First-principles data

WMoSi4 in C2/m, (100) slab, 7.8 Å thin film by DFT (PBE) => density of states within about 0.2 eV of the Fermi level 0.540 states/eV per atom
CsInTe3 in P21/c, (010) surface, 6.6 Å film by DFT (PBEsol) => mean distance to the nearest neighbour 2.975 Å, distance between the film's outermost nuclei 5.255 Å
Ge2CO2 in I-4m2 by PBE+D3 (remark: doubtful: differences from other cells or methods may come from unequal k-meshes, smearings or other settings) => mean electron effective mass 0.29 m_e
LiNbO3-type lithium tantalate, V_Ta^0, 40-atom supercell, referenced to the pure elements by DFT (PBEsol) (remark: doubtful: it includes the strain energy of another functional's geometry) => formation energy 18.71 eV
MgZnO2 in P3m1, Al substituting for Mg (site 2 of 3), 16.7% Al by DFT (PBEsol) (remark: doubtful) => net spin moment of the cell 0.157 μB, largest spin moment on one atom 0.024 μB
CsZr2As2 in I4/mmm, (100) slab, 4.5 Å thin film by DFT (PBEsol) => surface energy 0.98 J/m2
TaNbN2 in Pc by SevenNet-0 (machine-learned potential) => formation energy -0.98 eV/atom
Cd5SeTe4 in R3m by bond-order (force field) => shear modulus (Hill average) 16.80 GPa, Young's modulus (Hill average) 44.11 GPa, elastic constant C11 64.00 GPa, elastic constant C12 28.71 GPa, elastic constant C13 25.38 GPa, elastic constant C33 66.88 GPa
V2MnFe in P4/mmm, Fe_V^0, 32-site supercell by DFT (PBEsol) => density of states within about 0.4 eV of the Fermi level 0.854 states/eV per atom, spin polarisation near the Fermi level 20.45 %, net spin moment of the cell 6.935 μB, largest spin moment on one atom 2.508 μB
WMo in Cmme, V_W^0, 36-atom supercell under -1.6% (001) biaxial strain ({110} of the parent cubic lattice) by DFT (PBEsol) => mean outward shift of the defect site's first shell of neighbours -0.021 Å, largest shift of a host atom 0.033 Å
NbS2 in P63/mmc, sheet, 2 layers by LDA (VWN) => calculated band gap 0.00 eV; vs measured: bulk NbS2 (P63/mmc): band gap = 0 eV (a metal, no gap)
2H-aluminum phosphide, (10-10) slab, 13.4 Å thin film by DFT (PBEsol) => surface energy 0.87 J/m2